Calculated properties

La$_{2}$N$_{3}$H$_{3}$ (P-1, triclinic) | r2SCAN | bulk modulus 58 GPa
Os$_{3}$Si$_{4}$P$_{3}$ (Im-3m, cubic) | r2SCAN | bulk modulus 214 GPa
ZrC$_{8}$ (P6/mmm, hexagonal) | r2SCAN | bulk modulus 216 GPa
SrHo$_{2}$Te$_{4}$ (Pnma, orthorhombic) | r2SCAN+rVV10 | bulk modulus 46 GPa
GeSeS (P-1) | r2SCAN+D4 | bulk modulus 15 GPa
Ti$_{3}$WO$_{6}$(PO$_{4}$)$_{2}$ (P1, triclinic) | r2SCAN | bulk modulus 129 GPa
Hf$_{2}$Ni$_{3}$Si$_{4}$ (Cmce, orthorhombic) | r2SCAN | bulk modulus 192 GPa
Y$_{2}$Mn$_{2}$O$_{7}$ (Fd-3m, cubic) | r2SCAN | bulk modulus 211 GPa
arsenic telluride (As$_{2}$Te$_{3}$) (Pnn2, orthorhombic) | r2SCAN+rVV10 | bulk modulus 19 GPa [experimental value: As2Te3 (C2/m): bulk modulus 24 GPa (powder, high-pressure X-ray diffraction)]
Mg2HfSe4 (P4122) | r2SCAN+rVV10 | bulk modulus 62 GPa
Rh3Nb4O14 (P42/mnm) | r2SCAN | bulk modulus 238 GPa
NaTi$_{6}$O$_{12}$ (C2/m, monoclinic) | r2SCAN | bulk modulus 155 GPa
SrNbO$_{3}$ (P2$_{1}$/c, monoclinic) | r2SCAN | bulk modulus 102 GPa
CsC5 (C2/m) | r2SCAN+rVV10 | bulk modulus 126 GPa
Ni$_{4}$Ge$_{3}$As (Pm, monoclinic) | PBEsol | bulk modulus 148 GPa
Ca$_{5}$Mg$_{4}$V$_{6}$O$_{24}$ (I4$_{1}$22, tetragonal) | r2SCAN+U+rVV10 | bulk modulus 106 GPa
CsIr$_{2}$Al$_{9}$ (P4/mbm, tetragonal) | r2SCAN | bulk modulus 49 GPa
ScMo$_{26}$ (Im-3m, cubic) | r2SCAN | bulk modulus 259 GPa
niobium pentachloride (NbCl$_{5}$) (C2/m, monoclinic) | r2SCAN+rVV10 | bulk modulus 13 GPa
ZnIn6Al2SnN10 (P1) | r2SCAN | bulk modulus 154 GPa
LaInBi (P4/nmm) | r2SCAN+rVV10 | bulk modulus 49 GPa
La$_{6}$Rh$_{5}$ (Amm2, orthorhombic) | r2SCAN | bulk modulus 63 GPa
ThPaN2 (P4/mmm) | r2SCAN | bulk modulus 206 GPa
PbZn(BO$_{3}$)$_{2}$ (P2$_{1}$/c, monoclinic) | r2SCAN+rVV10 | bulk modulus 151 GPa
TlInTaWO$_{6}$ (Imma, orthorhombic) | r2SCAN | bulk modulus 150 GPa
cesium trivanadate (CsV$_{3}$O$_{8}$) (P2$_{1}$/m, monoclinic) | r2SCAN+rVV10 | bulk modulus 39 GPa
Hf$_{3}$P$_{2}$N$_{2}$ (R-3m, rhombohedral) | r2SCAN | bulk modulus 162 GPa
WRu$_{2}$Ir (Pmm2, orthorhombic) | r2SCAN | bulk modulus 348 GPa
Sc$_{7}$In$_{2}$B$_{10}$Sb (P3m1, trigonal) | r2SCAN | bulk modulus 128 GPa
Ti$_{2}$CoAl$_{2}$Si (Cmcm, orthorhombic) | r2SCAN | bulk modulus 148 GPa
MgGa$_{2}$N$_{2}$ (P3m1, trigonal) | r2SCAN | bulk modulus 133 GPa
MgP2 (Pna21) | r2SCAN | bulk modulus 59 GPa